DFT results

Calculations on hexagonal BaTe3Zr (space group P6_3/mmc, no. 194) with GGA-PBE (remark: doubtful: it includes the strain energy of another functional's geometry) yield an E_form of -1.17 eV/atom.
With GGA-PBEsol, we obtain for orthorhombic B2CGeZn (space group Pmn2_1, no. 31) an E_form of 0.47 eV/atom.
With LDA, we obtain for monoclinic ordered In0.2Al0.8Sb (space group Cm, no. 8) an E_form of -0.14 eV/atom.
Calculations on SnGe2N4 (space group Imma) with GGA-PBE (remark: doubtful: it includes the strain energy of another functional's geometry) yield an E_form of 0.21 eV/atom.
With GGA-PBE, we obtain for beta-trisilicon tetranitride (initial space group P63/m) an E_form of -1.09 eV/atom. Experimentally, it has a formation enthalpy of -828 kJ/mol (powder, 298.15 K, fluorine combustion calorimetry).
With GGA-PBEsol, we obtain for trigonal CuMg3O6Zn2 (space group P3m1, no. 156) an E_form of -1.87 eV/atom.
With LAK, we obtain for monoclinic ordered Mg0.75Zn0.25F2 (space group C2/m, no. 12) (remark: doubtful: it includes the strain energy of another functional's geometry) an E_form of -3.66 eV/atom.
With GGA-PBEsol, we obtain for trigonal Co3Ge2Pt2Si3 (space group P3m1, no. 156) an E_form of -0.01 eV/atom.
Calculations on stannite-type Cu2HgSiTe4 with r²SCAN yield an E_form of -0.15 eV/atom.
Calculations on orthorhombic HfO8Ti2V (space group Pmmm, no. 47) with r²SCAN (remark: doubtful: it includes the strain energy of another functional's geometry) yield an E_form of -3.27 eV/atom.
Calculations on monoclinic Si6TaWZr (space group P2, no. 3) with RPBE (remark: doubtful: it includes the strain energy of another functional's geometry) yield an E_form of -0.39 eV/atom.
With GGA-PBE, we obtain for trigonal ordered Ta0.25Nb0.75Te2 (space group P3m1, no. 156) (remark: doubtful: it includes the strain energy of another functional's geometry) an E_form of -0.44 eV/atom.
With TPSS, we obtain for monoclinic Ge2O6Sn (space group C2, no. 5) an E_form of -1.52 eV/atom.
Calculations on rhombohedral SSb2Te2 (space group R3m, no. 160) with r2SCAN+rVV10 yield an E_form of -0.16 eV/atom.
With r²SCAN, we obtain for PbCdSnH2 (space group P3m1) an E_form of 0.28 eV/atom.
Calculations on trigonal NiPd2RuSi2 (space group P3m1, no. 156) with GGA-PBE (remark: doubtful: it includes the strain energy of another functional's geometry) yield an E_form of -0.37 eV/atom.
With LDA, we obtain for AuInSi (space group I4mm) (remark: doubtful: it includes the strain energy of another functional's geometry) an E_form of 0.18 eV/atom.
With revPBE, we obtain for orthorhombic ordered Sn0.5Si0.5O2 (space group Cmmm, no. 65) (remark: doubtful: it includes the strain energy of another functional's geometry) an E_form of -1.79 eV/atom.
With LDA, we obtain for Cs2LiLuCl6 (space group R-3m) an E_form of -2.33 eV/atom.
With MS2, we obtain for BaPbSn2O6 (space group P4/mmm) an E_form of -2.02 eV/atom.
Calculations on cubic CrRu2Si (space group Fm-3m, no. 225) with GGA-PBEsol (remark: not the ground state) yield an E_form of -0.41 eV/atom.
Calculations on trigonal Hg4S2SeTe (space group P3m1, no. 156) (P3m1 atomic arrangement with 20% mixed pairs) with MACE-MPA-0 (machine-learned potential) yield an E_form of -0.14 eV/atom.
Calculations on tetragonal Al2CuMn (space group P4/mmm, no. 123) with MACE-MPA-0 (machine-learned potential) yield an E_form of -0.25 eV/atom.
With PBE+D3(BJ), we obtain for monoclinic PtS2Se2Ti (space group P2/m, no. 10) an E_form of -0.76 eV/atom.